Calculated properties

[PET-MAD-S 1.6 (machine-learned potential)] rock-salt BaS in Fm-3m, #225: volume = 33.1 Å^3/atom [experimental value: volume 32.58 Å³/atom (diffraction)]